Calculated properties

At the PBEsol, with HSE06's band energies level, CuZn$_{2}$AlTe$_{4}$ (I$\bar{4}$, no. 82) (carriers: electrons) shows a thermopower magnitude at an electron density of 10¹⁸ cm⁻³ from the same model of 220 uV/K and a m*$_{DOS}$ (electrons, HSE06 bands) of 0.14 m_e.
At the r2SCAN+rVV10 level, CaTi$_{2}$SnO$_{6}$ (Amm2, no. 38) shows a net magnetic moment μ of 0.00 μB/atom.
According to r²SCAN, the Er$_{2}$Pd$_{3}$Ga$_{5}$ (041) surface (Cmc2$_{1}$, no. 36) has a surface formation energy of 1.27 J/m².
According to r2SCAN+rVV10, Al$_{4}$SnSb$_{2}$Te (I$\bar{4}$2m, no. 121) has a lattice thermal conductivity along the a axis at 300 K from the Boltzmann transport equation with r2SCAN of 28.18 W m⁻¹ K⁻¹, a lattice contribution to the thermal conductivity along b at 300 K (Boltzmann transport, r2SCAN meta-GGA) of 28.18 W m⁻¹ K⁻¹, a phonon thermal conductivity along the c axis at 300 K from r2SCAN Boltzmann transport calculations of 24.74 W m⁻¹ K⁻¹, a cutoff MFP giving half of the total lattice thermal conductivity at 300 K by the BTE with the r2SCAN meta-GGA of 266.4 nm, a κ$_{L}$ (avg., isotopically pure, 300 K, r2SCAN-BTE) of 28.57 W m⁻¹ K⁻¹ and a 4ph share of heat-carrying phonon scattering at T = 300 K in vdW-corrected r2SCAN of 14.4 %.
At the Boltzmann equation in r2SCAN+U, with Mo's mass set to 27 level, MgMo2O4 (Fd-3m) (temperature: 300, grain: 50, mass of: Mo, mass: 27.0) (remark: without scattering by spins) shows a κ$_{l}$,avg (300 K, BTE, r2SCAN+U, mass of one element modified) of 40.10 W m⁻¹ K⁻¹, a maximum directional κ$_{lat}$ at T = 300 K from the phonon BTE with r²SCAN+U force constants and an artificial mass for one element of 40.10 W m⁻¹ K⁻¹, a smallest principal value of the lattice thermal conductivity tensor at 300 K from the Boltzmann transport equation with r²SCAN+U and a modified mass for one element of 40.10 W m⁻¹ K⁻¹, a lattice thermal conductivity anisotropy ratio κ$_{max}$/κ$_{min}$ at 300 K (BTE, r2SCAN+U, one element's mass changed) of 1.00, a directionally averaged lattice thermal conductivity of the isotopically pure crystal at 300 K from the Boltzmann transport equation using r²SCAN+U, with an altered atomic mass for one element of 41.73 W m⁻¹ K⁻¹ and an a-axis phonon thermal conductivity κ$_{ph}$ at T = 300 K (Boltzmann transport, r2SCAN with Hubbard U, one element's mass artificially changed) of 40.10 W m⁻¹ K⁻¹.
According to r²SCAN, YTa$_{3}$N$_{6}$ (P2$_{1}$/m, no. 11) has an E$_{form}$ of -1.38 eV per atom.
At the a model fitted to full electron-phonon transport (PBEsol, on bands fitted to HSE06's, with spin-orbit coupling) level, zinc blende BePo (F$\bar{4}$3m, no. 216) shows a peak directionally averaged thermoelectric power factor for holes, predicted by a model fit to full matrix elements of 26 μW/(cm K²).
According to r²SCAN, KRh$_{6}$B$_{4}$ (P6/mmm, no. 191) has a crystal density of 7.51 g/cm^3, an energy above the convex hull of competing phases of 153 meV/atom, a cohesive energy of 5.46 eV per atom and an electronic DOS g(E$_{F}$) of 0.60 per eV per atom.
At the perturbation theory (r2SCAN) level, HgZn4Se5 (R3m) shows a high-frequency dielectric constant used as input to AMSET of 7.3.
According to r2SCAN+rVV10, 1T-FeCl2 (P-3m1) has a mean atomic volume of 21.1 A^3/atom. When FeCl2 (R-3m) is measured, the volume is 21.91 Å³/atom (diffraction).
At the r²SCAN level, the (31-1) surface of Ta6Mo (C2/m) shows an electron work function of 4.80 eV.
At the r2SCAN, from the optical spectrum level, CoGa$_{3}$ (P4$_{2}$/mnm, no. 136) shows a plasma frequency of the conduction electrons of 2.51 eV.
According to r²SCAN, NiPdTe (P4/nmm, no. 129) has a crystal density of 9.59 g/cm^3, an energy above the convex hull of competing phases of 100 meV/atom, a cohesive energy of 3.84 eV per atom and an electronic DOS g(E$_{F}$) of 0.73 per eV per atom.
At the r²SCAN level, ZrMo$_{7}$ (P4/mmm, no. 123) shows a r2SCAN superconducting coherence length in the clean limit of 5312 nm, a clean-limit London penetration depth (r2SCAN) of 34 nm, a λ⟨ω²⟩ (r2SCAN) of 200 meV² and an ω$_{log}$ (r2SCAN) of 22.1 meV.
At the r2SCAN+rVV10 level, the Hf$_{3}$Si$_{2}$ (211) surface (P4/mbm, no. 127) shows a surface formation energy of 2.36 J/m².
At the r2SCAN+rVV10 level, Au2InGa2 (P63/mmc) shows a G-modulus of 24 GPa and a Young's modulus of elasticity of 65 GPa.
According to r2SCAN's bands fitted to HSE06's (with spin-orbit coupling), Bi$_{4}$Te$_{3}$Se$_{3}$ (R3m, no. 160) has a bandgap of the input band structure (HSE06 with SOC) of 0.23 eV.
According to Boltzmann equation in PET-OMAD, on a structure that the potential relaxed and DFT didn't, Pt$_{2}$Te$_{2}$Se (R$\bar{3}$m, no. 166) (temperature: 300) has an average fractional linewidth Γ/ω at T = 300 K from the phonon BTE with an ML potential of 0.96 %, a relative coherence contribution to the lattice thermal conductivity at 300 K (BTE, machine-learned potential) of 3.95 %, a Γ$_{4ph}$/Γ$_{total}$ of heat-carrying modes (300 K, BTE, ML potential) of 7.3 % and a phonon mean free path at which the normalized cumulative κ$_{L}$ reaches 0.5 (BTE with an MLFF, T = 300 K) of 23.4 nm.
At the phonons at Γ and the response to a field (r2SCAN+rVV10) level, In2Te2S (Cc) (temperature: 600, bands: hse06, carriers: electrons, doping: 19) shows an AMSET input static dielectric constant ε$_{0}$ of 12.3 and a ħω_po of 18 meV.
At the r²SCAN level, the Ti$_{8}$Rh$_{7}$Al$_{15}$ (031) surface (Imm2, no. 44) shows a surface formation energy of 2.12 J/m².
At the r2SCAN+rVV10 level, NiO (Fm-3m) shows an E$_{form}$ of -1.21 eV per atom. Experiment gives NiO (Fm-3m) a formation enthalpy of -1.26 eV/atom (298 K).
At the Meep, on r2SCAN+U with the gap of HSE06 level, V$_{4}$O$_{7}$F$_{5}$ (P1, no. 1) shows a wire-grid polarization extinction ratio (PER) at 365 nm of 4.5 dB and a wire-grid pass-axis transmission (365 nm) of 83 %.
At the r²SCAN level, ZrMn4Ga4Al4 (I4/mmm) shows a net magnetic moment μ of 0.80 μB/atom.
According to r2SCAN+rVV10, the HgCd$_{4}$Te$_{5}$ (210) surface (I$\bar{4}$, no. 82) has an ionisation energy of 5.41 eV.
At the r2SCAN+rVV10 level, K$_{3}$Cu$_{3}$P$_{2}$ (R$\bar{3}$m, no. 166) shows a G-modulus of 15 GPa and a Young's modulus of elasticity of 39 GPa.
According to Boltzmann equation in r2SCAN, with Zn's mass set to 300, defect chalcopyrite ZnGa2Te4 (I-4) (temperature: 300, mass of: Zn, mass: 300.0) has a relative coherence contribution to the lattice thermal conductivity at 300 K (BTE, r2SCAN, one element's mass changed) of 1.00 %, a four-phonon contribution to the total scattering rate of heat-carrying phonons at 300 K with one element's mass modified (BTE, r2SCAN) of 7.0 %, a phonon mean free path at 50% cumulative lattice thermal conductivity at 300 K (BTE, r2SCAN, one element's mass changed) of 117.1 nm, a BTE-calculated LTC along the a axis at 300 K using r2SCAN with one element assigned a different mass of 3.43 W m⁻¹ K⁻¹, a phonon thermal conductivity along the b axis at T = 300 K from r²SCAN Boltzmann transport calculations with the mass of one atomic species modified of 3.43 W m⁻¹ K⁻¹ and a r²SCAN Boltzmann transport lattice thermal conductivity κ$_{lat}$ along c at 300 K with an artificial mass for one element of 3.27 W m⁻¹ K⁻¹.
At the r2SCAN+U level, double perovskite Ca2MnWO6 shows a G-modulus of 70 GPa and a Young's modulus of elasticity of 180 GPa.
According to r²SCAN, FeCo$_{4}$Al$_{3}$ (P4/mmm, no. 123) has an E$_{form}$ of -0.45 eV per atom.
At the r2SCAN+rVV10 level, Ca$_{3}$SbBO$_{3}$ (P6$_{3}$/mmc, no. 194) shows a lattice thermal conductivity along the most conductive direction at 300 K (BTE, r2SCAN) of 3.49 W m⁻¹ K⁻¹.
At the r2SCAN+rVV10 level, InAl2As3 (Cc) shows a crystal density of 4.48 g/cm^3, an energy above the convex hull of competing phases of 3 meV/atom and a cohesive energy of 3.74 eV per atom.
At the r²SCAN level, Ir$_{2}$ZrSi (Pnma, no. 62) shows a net magnetic moment μ of 0.00 μB/atom.
According to HSE06+D3, chalcopyrite MgSnAs$_{2}$ (I$\bar{4}$2d, no. 122) has an E$_{form}$ of -0.35 eV per atom.